DFT results

Within DFT-r2SCAN, Mn2Pd [Cmmm] is found to have a volume of 14.8 Å³/atom. Rb3Cu2Cl9 [R-3c] was studied in DFT-r2SCAN, where its volume equals 26.6 Å³/atom. Ti3Ag2Ge3 [P21/m] was studied in DFT-r2SCAN, where its volume equals 16.4 Å³/atom. FeCN2 [P63/mmc] was studied in r2SCAN+rVV10, where its volume equals 10.1 Å³/atom. In experiments on it, the volume is 10.87 Å³/atom (293 K, diffraction).